Computed values

| Compound | Space group | System | Theory | Remark | Result | experiment |
|---|---|---|---|---|---|---|
| Pt5Ga3 | Cmmm | - | r2SCAN meta-GGA | - | unit-cell parameter a 7.499 Å; cell length b 8.019 Å; cell parameter along the c axis 3.964 Å | a = 7.44, b = 8.031, c = 3.948 Å (diffraction, on the paper's own axes) |
| Mo2STe3 | P3m1 | neutral tellurium self-interstitial, 24-atom supercell | rev-vdW-DF2 | - | largest displacement of a host atom 1.174 Å | - |
| NbMo2 | P-3m1 | (10-10) slab, slab thickness = 13.1 Å | AM05 | doubtful: the cells may differ in a second way, such as a distortion that only some of them made, so their differences needn't come from the stated change | electronic density of states near the Fermi level (within about 0.2 eV) 0.899 states/eV per atom | - |
| HfTiN2 | Pmmn | (010) slab, slab thickness = 8.8 Å | DFT (PBEsol) | doubtful: it includes the strain energy of another functional's geometry | E_surf 1.7 J m⁻² | - |
| B2 potassium iodide | - | - | PBE+SOC | doubtful: it includes the strain energy of another functional's geometry | formation energy per atom -1.7 eV/atom | KI (Fm-3m): formation enthalpy -78.88 kcal/mol, or -1.71 eV/atom (298 K) |
| β-Si3N4 | P63/m | (0001) surface, 4.4 Å film | HSE06@PBE | - | EA 4.1 eV | Si3N4 (amorphous): electron affinity 2.1 eV |
| VWMoSi6 | Fmm2 | (100) slab, slab thickness = 9.0 Å | DFT (PBE) | - | WF 4.3 eV | - |
| B33 HfNi | Cmcm | - | DFT-LDA | - | electronic density of states near the Fermi level (within about 0.2 eV) 0.634 states/eV per atom; average band velocity magnitude at E_F 3.417 10⁵ m/s | - |
| Ca3MgSi2 | Pn-3m | - | DFT (PBE) | - | bulk modulus B 39 GPa | - |
| Pt3Zn3Al2 | Pm | neutral platinum vacancy (site 2 of 3), 32-atom supercell | AM05 | - | electronic density of states near the Fermi level (within about 0.4 eV) 0.283 states/eV per atom | - |
| A15 Ta3Sb | - | neutral hydrogen interstitial, 32-atom simulation cell, Sb-rich chemical potentials | DFT (PBE) | - | formation enthalpy -0.1 eV | - |
| HfSn | - | (11-20) film, about 8 Å thick, with Be for the outermost Hf | DFT-LDA | - | WF 4.3 eV | - |
| InGaN2 | Pmc2_1 | - | MACE-MPA-0 (machine-learned potential) | - | formation energy per atom -0.2 eV/atom | - |
| NbSiC2 | P6_3mc | (11-20) slab, slab thickness = 4.8 Å | DFT-LDA | doubtful: it includes the strain energy of another functional's geometry | E_surf 2.1 J m⁻² | - |
| TaNbAl6 | C2/m | tin replacing aluminum (site 3 of 7), Sn doping level: 8.33% | DFT (PBE) | - | electronic density of states near the Fermi level (within about 0.4 eV) 0.247 states/eV per atom | - |
| ZnAl3C3 | R3m | (11-20) slab, slab thickness = 5.1 Å | DFT (PBEsol) | - | E_surf 1.8 J m⁻² | - |
| zincblende tantalum carbide | - | (110) slab, slab thickness = 8.5 Å | DFT (PBEsol) | - | avg. NN distance r_NN 2.033 Å; height difference between the highest and lowest nuclei in the film 6.902 Å; shortest interatomic distance 2.006 Å | - |
| Zr3TiC4 | Pm-3m | neutral titanium vacancy, 32 atoms per supercell, pure elements as reference | rSCAN | doubtful: it includes the strain energy of another functional's geometry | formation enthalpy 8.3 eV | - |
| ZnSiN2 | P3m1 | - | DFT (PBE) | without LO-TO splitting | highest optical phonon frequency at Γ 985 1/cm | - |
| WMoSi4 | C2/m | (100) surface, 8.1 Å film | DFT (PBE) | - | electronic density of states near the Fermi level (within about 0.2 eV) 0.527 states/eV per atom | - |
| face-centered cubic ruthenium | - | (111) slab, slab thickness = 6.5 Å | DFT (PBEsol) | - | E_surf 2.7 J m⁻² | - |
| Bi2Sb2Se3Te3 | Cm | freestanding sheet, N = 2 layers | HSE06@PBE | doubtful | valence band maximum below the vacuum level 5.6 eV | - |
| MoSSe | Cm | - | r²SCAN+D3(BJ) | - | cell volume per atom 19 Å³/atom | - |
| AuCu3Sn4 | P-3m1 | - | DFT (PBEsol) | - | electronic density of states near the Fermi level (within about 0.2 eV) 0.352 states/eV per atom | - |